1. Ca2AgNi2V2O12As [Ibca]: r2SCAN+U (remark: the magnetic order is undecided) net spin moment 0.0 Bohr magnetons per atom
2. TlSe-type GaInSe2: r2SCAN meta-GGA atomic volume 26 Å³/atom
3. CsSbTe4 [P-1], temperature: 300: r2SCAN+rVV10 κph ∥ c (300 K, BTE, r2SCAN) 0.28 W/mK
4. CuKO [Cmcm]: the study of doping limits (r2SCAN, against HSE06's band edges) EF − EV at the p-type doping limit -0.71 eV, n-type Fermi-level limit below EC 0.32 eV
5. LiAsTe2 [R-3], gap: HSE06, wavelength: 1550, height: 310: MPB, on r2SCAN with the gap of HSE06 minimum pitch between two waveguides at 1550 nm 1117 nm
6. YbCaSi [F-43m]: r2SCAN+rVV10 elastic shear modulus 28 GPa, Young's modulus 69 GPa
7. Li2BaGeS4 [I-42m], (100) surface: r2SCAN meta-GGA specific surface energy 0.5 J m-2
8. TlTi2C MAX phase(0001) slab: r2SCAN meta-GGA specific surface energy 1.8 J m-2
9. Ga4InN5 [Cmc2_1]: Boltzmann equation in r2SCAN ratio of coherence conductivity κc to total lattice thermal conductivity κL at 300 K (BTE with the r2SCAN functional) 0.33 %, κph anisotropy ratio (max/min, 300 K, r2SCAN-BTE) 1.56, lowest directional κL at 300 K (r2SCAN, phonon BTE) 53.59 W/mK, mean phonon Γ/ω at 300 K (r2SCAN BTE) 0.23 %, directionally averaged lattice contribution to the thermal conductivity at 300 K (DFT, r2SCAN) 70.5 W/mK [expt.: Ga4InN5 (alloy, P63mc): thermal conductivity 4.7 W/(m K) (film, doped, 125 nm, along c, 295 K, time-domain thermoreflectance)]
10. MoAs2Te2 [P3m1], temperature: 300: r2SCAN+rVV10 κph ∥ c (300 K, BTE, r2SCAN) 0.44 W/mK
11. Mo2SiAs(0001) slab [P-6m2]: r2SCAN meta-GGA specific surface energy 2.2 J m-2
12. LiAgSn2Si3As6 [I222], temperature: 300: Boltzmann equation in PET-MAD, on a structure that the potential relaxed and DFT didn't fractional contribution of the wave-like channel to κph at T = 300 K from the BTE using a machine-learning potential (MLP) 10.43 %, 4ph share of the total scattering rate of heat-carrying phonons at 300 K (phonon BTE with an ML potential) 8.9 %, phonon mean-free-path at a normalised accumulated thermal conductivity of 0.5 at 300 K (Peierls–Boltzmann equation, ML interatomic potential) 32.0 nm, lattice thermal conductivity κa at 300 K (Boltzmann transport, ML potential) 1.27 W/mK, phononic thermal conductivity κph parallel to the crystallographic b axis at 300 K from the BTE with a machine learning potential (MLP) 1.48 W/mK, MLIP-based BTE lattice thermal conductivity along c at 300 K 1.57 W/mK